Simulation summary

We ran MACE-MPA-0+D3(BJ) (machine-learned potential) on hexagonal ordered YIn$_{0.5}$Ga$_{0.5}$O$_{3}$ in P$\bar{6}$m2 and found that its isotropic shear modulus μ (Hill approximation) is 63.16 GPa, its Hill-averaged Young's modulus is 167.6 GPa, its C$_{11}$ is 227.0 GPa, its C$_{12}$ is 118.9 GPa, its C$_{13}$ is 131.1 GPa and its C$_{33}$ is 231.7 GPa.
We ran GFN1-xTB (tight binding) on cubic ordered Sn$_{0.5}$Ge$_{0.5}$ in F$\bar{4}$3m and found that its isotropic shear modulus μ (Hill approximation) is 22.96 GPa, its Hill-averaged Young's modulus is 61.63 GPa, its C$_{11}$ is 86.55 GPa, its C$_{12}$ is 54.32 GPa and its C$_{44}$ is 29.11 GPa.
When inverse spinel Mg2SnO4 in Imma is calculated with GGA-PBE, the isotropic shear modulus μ (Hill approximation) is 67.51 GPa, the Hill-averaged Young's modulus is 172.7 GPa, the polycrystalline Poisson's ratio ν (Hill average) is 0.279, the v$_{L}$ (polycrystal) is 6.927 km s⁻¹ and the polycrystalline transverse sound velocity is 3.835 km s⁻¹. When Mg2SnO4 (spinel, Fd-3m) is measured, the longitudinal speed of sound is 6.83 km/s (polycrystal) and the transverse speed of sound is 3.91 km/s (polycrystal).
We ran PET-OMAD-S (machine-learned potential) on Cd3HgTe4 in P-43m and found that its isotropic shear modulus μ (Hill approximation) is 12.47 GPa, its Hill-averaged Young's modulus is 33.91 GPa, its C$_{11}$ is 49.56 GPa, its C$_{12}$ is 35.51 GPa, its C$_{44}$ is 18.31 GPa and its polycrystalline Poisson's ratio ν (Hill average) is 0.359.
We ran rigid-ion Morse (force field) on akimotoite (MgSiO$_{3}$) in R$\bar{3}$ and found that its isotropic shear modulus μ (Hill approximation) is 76.79 GPa, its Hill-averaged Young's modulus is 203.0 GPa, its C$_{11}$ is 361.7 GPa, its C$_{12}$ is 154.0 GPa, its C$_{13}$ is 81.93 GPa and its C$_{33}$ is 354.0 GPa. In experiments on it, the shear modulus is 132 GPa (ilmenite structure, 298 K, isotropic average), the C11 is 472 GPa (ilmenite structure, 298 K), the C12 is 168 GPa (ilmenite structure, 298 K), the C13 is 70 GPa (ilmenite structure, 298 K) and the C33 is 382 GPa (ilmenite, single crystal). In experiments on MgSiO3 (phase not stated), the Young's modulus is 90 GPa (ceramic).
We ran MACE-MPA-0 (machine-learned potential) on orthorhombic Ba$_{2}$YNi$_{4}$O$_{8}$ in Cmmm and found that its isotropic shear modulus μ (Hill approximation) is 54.64 GPa and its Hill-averaged Young's modulus is 139.8 GPa.
We ran MACE-MPA-0 (machine-learned potential) on CrB2 in P63/mmc (on the lattice of WB2) and found that its isotropic shear modulus μ (Hill approximation) is 117.9 GPa, its Hill-averaged Young's modulus is 238.3 GPa, its C$_{11}$ is 326.4 GPa, its C$_{12}$ is 41.32 GPa, its C$_{13}$ is -0.76 GPa and its C$_{33}$ is 110.4 GPa. Experiment gives unstrained CrB2 (P6/mmm) a shear modulus of 175 GPa (single crystal, 300 K, rectangular parallelepiped resonance) and a Young's modulus of 540 GPa.
We ran DFT-LDA on Al3BSb2As2 in Pmm2 and found that its isotropic shear modulus μ (Hill approximation) is 41.50 GPa, its Hill-averaged Young's modulus is 104.6 GPa, its polycrystalline Poisson's ratio ν (Hill average) is 0.261, its empirically predicted hardness H$_{V}$ is 6.266 GPa, its v$_{L}$ (polycrystal) is 5.367 km s⁻¹ and its polycrystalline transverse sound velocity is 3.053 km s⁻¹.
When rhombohedral ordered InP$_{0.5}$Sb$_{0.5}$ in R3m is calculated with PET-MAD-S 1.6 (machine-learned potential), the isotropic shear modulus μ (Hill approximation) is 23.23 GPa, the Hill-averaged Young's modulus is 60.58 GPa, the C$_{11}$ is 84.71 GPa, the C$_{12}$ is 34.43 GPa, the C$_{13}$ is 31.93 GPa and the C$_{33}$ is 97.77 GPa.
When wurtzite Si$_{0.5}$Ge$_{0.5}$ in P6$_{3}$mc is calculated with GFN1-xTB (tight binding), the isotropic shear modulus μ (Hill approximation) is 38.13 GPa, the Hill-averaged Young's modulus is 97.93 GPa, the total energy with respect to the R3 structure is -119.1 meV per atom, the polycrystalline Poisson's ratio ν (Hill average) is 0.284 and the empirically predicted hardness H$_{V}$ is 5.757 GPa.
We ran PET-OMat-S (machine-learned potential) on trigonal Cd$_{6}$S$_{3}$SeTe$_{2}$ in P3m1 and found that its isotropic shear modulus μ (Hill approximation) is 15.26 GPa, its Hill-averaged Young's modulus is 40.97 GPa, its C$_{11}$ is 63.98 GPa, its C$_{12}$ is 34.33 GPa, its C$_{13}$ is 29.58 GPa and its C$_{33}$ is 74.86 GPa.
When orthorhombic ZrMoSi$_{4}$ in F222 is calculated with MACE-MPA-0 (machine-learned potential), the isotropic shear modulus μ (Hill approximation) is 103.5 GPa and the Hill-averaged Young's modulus is 260.4 GPa.
We ran PET-OMat-S (machine-learned potential) on tetragonal NbWVSi$_{6}$ in I4mm and found that its isotropic shear modulus μ (Hill approximation) is 127.6 GPa, its Hill-averaged Young's modulus is 309.0 GPa, its C$_{11}$ is 268.4 GPa, its C$_{12}$ is 153.6 GPa, its C$_{13}$ is 98.37 GPa and its C$_{33}$ is 369.2 GPa.
We ran MACE-MPA-0 (machine-learned potential) on hexagonal CdIn$_{2}$SnO$_{6}$ in P$\bar{6}$m2 and found that its isotropic shear modulus μ (Hill approximation) is 16.81 GPa, its Hill-averaged Young's modulus is 47.56 GPa, its C$_{11}$ is 184.3 GPa, its C$_{12}$ is 175.0 GPa, its C$_{13}$ is 60.64 GPa and its C$_{33}$ is 71.17 GPa.
We ran PET-OMat-S (machine-learned potential) on triclinic MnIrB$_{2}$P$_{2}$ in P1 (remark: doubtful: this method may have relaxed the cell to another structure than the given one) and found that its isotropic shear modulus μ (Hill approximation) is 72.65 GPa, its Hill-averaged Young's modulus is 194.8 GPa, its polycrystalline Poisson's ratio ν (Hill average) is 0.340, its v$_{L}$ (polycrystal) is 6.099 km s⁻¹, its polycrystalline transverse sound velocity is 3.001 km s⁻¹ and its θ$_{D}$^el is 446.4 K.
We ran SevenNet-l3i5 (machine-learned potential) on trigonal ordered Hg$_{0.5}$Zn$_{0.5}$Se in P3m1 and found that its isotropic shear modulus μ (Hill approximation) is 15.80 GPa, its Hill-averaged Young's modulus is 42.64 GPa, its C$_{11}$ is 65.83 GPa, its C$_{12}$ is 38.20 GPa, its C$_{13}$ is 32.34 GPa and its C$_{33}$ is 89.68 GPa.
We ran PET-OMAD-S (machine-learned potential) on monoclinic W$_{3}$Ta in P2/m and found that its isotropic shear modulus μ (Hill approximation) is 98.44 GPa, its Hill-averaged Young's modulus is 262.7 GPa, its polycrystalline Poisson's ratio ν (Hill average) is 0.334, its v$_{L}$ (polycrystal) is 4.577 km s⁻¹, its polycrystalline transverse sound velocity is 2.284 km s⁻¹ and its θ$_{D}$^el is 302.0 K.
When FeCo3B4 in Pm is calculated with PET-OMat-S (machine-learned potential), the isotropic shear modulus μ (Hill approximation) is 134.6 GPa and the Hill-averaged Young's modulus is 348.9 GPa.
We ran PET-OMat-S (machine-learned potential) on orthorhombic TaTi$_{2}$VO$_{8}$ in Pmmm and found that its isotropic shear modulus μ (Hill approximation) is 84.14 GPa, its Hill-averaged Young's modulus is 221.8 GPa, its polycrystalline Poisson's ratio ν (Hill average) is 0.318, its v$_{L}$ (polycrystal) is 7.465 km s⁻¹, its polycrystalline transverse sound velocity is 3.856 km s⁻¹ and its θ$_{D}$^el is 575.5 K.
We ran GGA-PBE on Zn3S2Te in I-4m2 and found that its isotropic shear modulus μ (Hill approximation) is 28.20 GPa, its Hill-averaged Young's modulus is 72.85 GPa, its C$_{11}$ is 105.4 GPa, its C$_{12}$ is 25.46 GPa and its C$_{13}$ is 45.85 GPa.
When tetragonal Tl$_{2}$Te$_{5}$ in I4/m is calculated with GGA-PBEsol, the isotropic shear modulus μ (Hill approximation) is 10.92 GPa, the Hill-averaged Young's modulus is 27.46 GPa, the C$_{11}$ is 38.18 GPa, the C$_{12}$ is 5.63 GPa, the C$_{13}$ is 9.81 GPa and the C$_{33}$ is 44.21 GPa.
When cubic ZrSiO$_{4}$ in F$\bar{4}$3m is calculated with GGA-PBEsol, the isotropic shear modulus μ (Hill approximation) is 20.33 GPa, the Hill-averaged Young's modulus is 57.39 GPa, the C$_{11}$ is 125.5 GPa, the C$_{12}$ is 98.83 GPa and the C$_{44}$ is 27.00 GPa. Experimentally, ZrSiO4 (zircon, I41/amd) has a shear modulus of 98.5 GPa (293 K, resonant ultrasound spectroscopy) and a Young's modulus of 165 GPa (ceramic, 298 K).
We ran r2SCAN+rVV10 on Sc3BPb in Pm-3m and found that its isotropic shear modulus μ (Hill approximation) is 72.98 GPa, its Hill-averaged Young's modulus is 170.3 GPa, its C$_{11}$ is 200.5 GPa, its C$_{12}$ is 27.49 GPa, its C$_{44}$ is 65.14 GPa and its polycrystalline Poisson's ratio ν (Hill average) is 0.167.
When cubic Na$_{2}$Cd$_{3}$Te$_{4}$ in P$\bar{4}$3m is calculated with PET-OMat-S (machine-learned potential), the isotropic shear modulus μ (Hill approximation) is 6.09 GPa, the Hill-averaged Young's modulus is 16.94 GPa, the C$_{11}$ is 34.30 GPa, the C$_{12}$ is 21.75 GPa and the C$_{44}$ is 5.97 GPa.